Calculated properties

Compound & Space group & Case & Theory & Remark & Result & experimental value \\
\hline
sodium thallium strontium oxide (Na$_2$Tl$_4$Sr$_9$O$_{12}$) & C2/m & - & r2SCAN+rVV10 & - & ρ 6.21 g/cm3; cohesive energy (E$_{coh}$) 4.70 eV per atom & - \\
Fe-Pt compound FePt$_4$ & I4/m & - & DFT (r2SCAN) & - & bulk modulus B 247 GPa & - \\
Mg-Cu-Zn compound MgCuZn & Imma & (100) slab & DFT (r2SCAN) & - & surface energy 1.4 J/m^2 & - \\
TlZn2IrSe4 & P-3m1 & - & hybrid DFT (HSE06) & - & ΔH$_f$ -0.6 eV per atom & - \\
U(HPO$_3$)$_2$ (uranium(IV) phosphite) & P$\bar{3}$m1 & - & r2SCAN+rVV10 & - & E$_{exfol}$ 17.6 meV/Å² & - \\
RbNi$_2$GeO$_3$(AsO$_4$) & R$\bar{3}$ & (0001) slab & r2SCAN+U+rVV10 & - & surface energy 0.2 J/m^2 & - \\
Sc5Ni3 & P63/mcm & - & DFT-PBEsol & - & ΔH$_f$ -0.4 eV per atom & - \\
Th$_2$N$_3$H$_2$ & R$\bar{3}$m & - & r2SCAN+D4 & - & shear modulus 31 GPa; modulus of elasticity in tension 80 GPa & - \\
titanium gallium nitride (Ti$_3$GaN) & Cmcm & (130) slab & DFT (r2SCAN) & - & work function Φ 4.0 eV & - \\
Sn$_3$GeO$_6$ & R3 & - & evGW0 & - & calculated band gap E$_g$ 4.5 eV & - \\
La5Si3O13 & P63/m & (10-10) surface & DFT (r2SCAN) & - & surface energy 0.5 J/m^2 & - \\
tantalum tungsten carbide (TaW$_3$C$_4$) & P$\bar{6}$m2 & - & DFT (r2SCAN) & - & shear modulus 248 GPa; modulus of elasticity in tension 611 GPa & - \\
chromium rhodium selenide (CrRh$_2$Se$_4$) & C2/m & - & DFT (r2SCAN) & - & atomic volume 19 Å^3/atom & - \\
SrO & P-3m1 & (01-12) surface & RPBE & on (01−12), C next to Sr, H to O and Sr & dissociative adsorption barrier of gas-phase CH$_4$ (RPBE) 0.56 eV; transition-state energy E$_{TS}$ for dissociative adsorption of CH$_4$ with the RPBE functional 0.56 eV & - \\
Li18CaMg2Hf6Zr6N24 & C2/m & - & DFT (r2SCAN) & - & ρ 6.06 g/cm3; signed distance to the hull of all other phases (positive above) 11 meV per atom; cohesive energy (E$_{coh}$) 5.28 eV per atom & - \\
cesium aluminum thorium selenide (Cs$_{23}$AlTh$_{12}$Se$_{36}$) & Cm & - & HSEsol & - & calculated band gap E$_g$ 2.1 eV & - \\
K-Li-Pt-Al compound KLiPt$_4$Al$_8$ & R$\bar{3}$m & - & DFT (r2SCAN) & - & surface energy weighted by Wulff facet area fractions 0.79 J/m^2; relative area of the most exposed facet family in the Wulff construction 52 %; Wulff shape flatness 2.42; elongation of the Wulff polyhedron 1; equilibrium crystal shape (ECS) sphericity Ψ 0.81; formation energy at a particle size of 5 nm -0.707 eV per atom & - \\
ZnBeAlPN4 & I-4 & - & r2SCAN, under hydrostatic pressure & - & bulk modulus B under hydrostatic conditions 215 GPa & - \\
Ni-Sn compound Ni$_5$Sn$_{12}$ & P4/mmm & (001) slab & the study of adsorption in HSE06+D4 (starting from r2SCAN's structures) & - & E$_{ads}$(H) from HSE06+D4 0.39 eV & - \\
strontium vanadium oxide (Sr$_5$V$_3$O$_{13}$) & P$\bar{3}$ & - & r2SCAN+U & - & shear modulus 33 GPa; modulus of elasticity in tension 87 GPa & - \\
Sb2O5 & C2/c & - & DFT (r2SCAN) & - & atomic volume 12 Å^3/atom & volume 11.37 Å³/atom (diffraction) \\
Li-Ti-Pt compound LiTiPt$_2$ & Fm$\bar{3}$m & - & DFT-PBEsol & - & atomic volume 14 Å^3/atom & - \\
CF$_2$ (polytetrafluoroethylene) & Pnma & - & hybrid DFT (HSE06) & - & calculated band gap E$_g$ 6.9 eV & - \\
scandium zirconium germanide (Sc$_2$ZrGe$_3$) & Pnma & (130) slab & DFT (r2SCAN) & - & work function Φ 3.8 eV & - \\